DFT results

compound & symmetry & case & theory & remark & result & measured \\
\hline
Ga8P7Sb & Cm, #8 & - & PBE+D3(BJ) & doubtful: it includes the strain energy of another functional's geometry & E_f -0.33 eV per atom & - \\
In4AlGaS6 & - & 2D sheet, on the lattice of In4AlGaSe6 & HSE06@PBE & - & calculated band gap 2.16 eV & - \\
Ta3Nb3C2N4 & Cm & +1% biaxial strain in the (001) plane & r²SCAN & - & D(E) averaged from about 0.4 eV below to about 0.4 eV above EF 0.325 states/eV per atom & - \\
Sc3TaO7 & C2221, #20 & +1% biaxial strain in the (001) plane & PBE & - & length of lattice vector a 7.378 Å; lattice parameter b 10.20 Å; cell parameter along the c axis 7.095 Å; crystal density 5.320 g/cm3; avg. NN distance rNN 2.033 Å; shortest center-to-vertex distance in the Ta coordination polyhedron 1.909 Å & - \\
CaMg2Bi2 & P-3m1, #164 & on the lattice of CaMg2Sb2 & r²SCAN & - & B0 49 GPa & unstrained CaMg2Bi2 (P-3m1): bulk modulus 36 GPa (resonant ultrasound spectroscopy) \\
Sn2PbSi & P21/m, #11 & on the lattice of Sn2GeSi & MACE-MPA-0 (machine-learned potential) & - & frequency of the lowest Γ-point optical mode (negative values denote imaginary frequencies) 18.21 1/cm & - \\
zinc-blende boron phosphide & F-43m, #216 & -4.5% biaxial strain in the (111) plane, other dimensions held & GW (G0W0@PBE) & - & calculated minimum direct band gap 3.629 eV & BP (F-43m): smallest direct gap 4.25 eV (film, photo- and electroreflectance) \\
AlBN2 & R32, #155 & - & LDA & - & average volume per atom 10.2 A^3/atom & - \\